r²SCAN gives chalcopyrite CuGaSe2 in I-42d (at 1 GPa) a V/N of 21.5 Å³ per atom. Measurements on CuGaSe2 (I-42d) at ambient pressure find a volume of 21.76 Å³/atom (293 K, diffraction). SevenNet-l3i5 (machine-learned potential) gives Cs2ScInI4Br2 in P-1 a V/N of 45.1 Å³ per atom. PET-MAD-S 1.6 (machine-learned potential) predicts that Au$_{3}$In in Pm$\bar{3}$m has a V/N of 18.6 Å³ per atom. In experiments on Au3In (Pmmn), the volume is 17.98 Å³/atom (diffraction). SevenNet-0 (machine-learned potential) gives chalcopyrite ZnGeAs2 in I-42d (-2% uniaxial strain along [100]) a V/N of 23.5 Å³ per atom. When unstrained ZnGeAs2 (I-42d) is measured, the volume is 22.40 Å³/atom (diffraction). CHGNet 0.3.0 (machine-learned potential) gives rocksalt AlN a V/N of 8.4 Å³ per atom. In experiments on AlN (P63mc), the volume is 10.43 Å³/atom (diffraction). GGA-PBEsol gives Ta$_{2}$NbTiN$_{4}$ in Pmm2 a V/N of 10.4 Å³ per atom. r²SCAN gives Pb$_{2}$CGe in P3m1 a V/N of 25.0 Å³ per atom. r2SCAN-L predicts that Hf2MoIn in P4/mmm (at 2 GPa) has a V/N of 19.7 Å³ per atom. r2SCAN+D3(BJ)-ATM predicts that Cu$_{5}$Ga in Cmmm has a V/N of 11.8 Å³ per atom. GGA-PBEsol gives Fr$_{2}$K$_{2}$OBr$_{2}$ in I4/mmm a V/N of 35.8 Å³ per atom. HSE gives Ba$_{2}$ZrTaO$_{6}$ in Fm$\bar{3}$m a V/N of 14.2 Å³ per atom. rVV10 predicts that SrO4 in P2/m has a V/N of 14.9 Å³ per atom. r²SCAN gives Cu$_{2}$Al in Cmcm a V/N of 12.3 Å³ per atom. WC predicts that Ti$_{3}$AlC in Pm$\bar{3}$m (+2.4% biaxial strain in the (001) plane) has a V/N of 14.9 Å³ per atom. MACE-MPA-0 (machine-learned potential) predicts that Hf2RuTiO8 in Cmmm has a V/N of 11.9 Å³ per atom. r²SCAN predicts that Ba2CrO4 in I4/mmm has a V/N of 14.7 Å³ per atom. As measured, Ba2CrO4 (Pna21) has a volume of 16.76 Å³/atom (diffraction). AM05 gives Mg$_{2}$Cu in P6$_{3}$/mmc a V/N of 17.4 Å³ per atom. In the lab, Mg2Cu (Fddd) shows a volume of 18.22 Å³/atom (diffraction). r²SCAN predicts that Ba$_{4}$SSe$_{3}$ in R$\bar{3}$m has a V/N of 35.8 Å³ per atom. rSCAN predicts that tetragonal BeAg2Br4 in I-42m has a V/N of 29.4 Å³ per atom. r²SCAN gives NbV2Rh3 in P4/mmm a V/N of 14.1 Å³ per atom. SOGGA11 gives Ba2MgS3 in Immm a V/N of 27.6 Å³ per atom. GGA-PBEsol predicts that cubic CaZrF$_{6}$ in Fm$\bar{3}$m has a V/N of 19.3 Å³ per atom. PET-MAD-S 1.6 (machine-learned potential) gives zinc-blende ZnS in F-43m (+3% uniaxial strain along [110]) a V/N of 19.8 Å³ per atom. When unstrained ZnS (F-43m) is measured, the volume is 20.51 Å³/atom (diffraction). HSE predicts that MnSi$_{2}$ in P4/mmm has a V/N of 12.7 Å³ per atom. GGA-PBEsol predicts that Mg$_{3}$Zr in P4/mmm has a V/N of 21.8 Å³ per atom. PET-OMAD-S (machine-learned potential) predicts that MgNb$_{2}$Ni$_{3}$ in P4/mmm (+1.6% biaxial strain in the (001) plane) has a V/N of 13.9 Å³ per atom. r²SCAN predicts that RuCoNiAl$_{3}$ in P4mm (-1% biaxial strain in the (001) plane) has a V/N of 12.0 Å³ per atom. r²SCAN predicts that AgAlSnTe$_{3}$S in P1 has a V/N of 31.6 Å³ per atom. HSE gives ThCr2Si2-type SmIr$_{2}$Si$_{2}$ a V/N of 17.2 Å³ per atom. MACE-MPA-0 (machine-learned potential) predicts that Mg$_{2}$Y$_{6}$Ga$_{3}$Si in I4mm (-2.4% biaxial strain in the (001) plane) has a V/N of 24.1 Å³ per atom. r2SCAN0+SOC gives monoclinic WO$_{3}$ in P2$_{1}$/c a V/N of 13.4 Å³ per atom. Experiment gives it a volume of 13.22 Å³/atom (diffraction). r²SCAN predicts that In$_{3}$GaSe$_{4}$ in Cmcm has a V/N of 28.3 Å³ per atom.